## Nb2Fe3Co [P63/mmc]
r2SCAN+rVV10 results
K_0: 167 GPa

## rock-salt TaC [Fm-3m]
DFT-LDA results
K_0: 361 GPa
experiment: bulk modulus 344 GPa (room-temperature experiment of Brown et al. 1966)

## NaY(SO4)2 (sodium yttrium double sulfate) [C2/m]
r2SCAN+rVV10 results
K_0: 33 GPa

## ordered Sr0.5Ca0.5O2 [C2/m]
r2SCAN+rVV10 results
K_0: 81 GPa

## triclinic iron orthovanadate
r2SCAN+U results
K_0: 97 GPa
experiment: bulk modulus 80 GPa (give or take 4, by x-ray diffraction under pressure, on a single crystal)

## ZrB (zirconium monoboride) [Cmcm]
GGA-PBEsol results
K_0: 177 GPa

## α-ThSi2-type lanthanum digermanide [I41/amd]
r²SCAN results
K_0: 69 GPa

## CuAs2 [C2/c]
r²SCAN results
K_0: 69 GPa

## Sr2Rh2Ga [C2/c]
r²SCAN results
K_0: 68 GPa

## La3CuGe3 [Imm2]
r²SCAN results
K_0: 70 GPa

## FePdSb6 [Pn-3]
r2SCAN+rVV10 results
K_0: 93 GPa

## PbGe2I6 [R-3m]
r2SCAN+rVV10 results
K_0: 17 GPa

## Ta2Nb5Ir [I4/mmm]
r²SCAN results
K_0: 210 GPa

## Ba4Ag3In [Pmm2]
r²SCAN results
K_0: 23 GPa

## Sr4Ti3O10 [I4/mmm]
r2SCAN+rVV10 results
K_0: 167 GPa

## GdCo3B2 [P6/mmm]
r²SCAN results
K_0: 203 GPa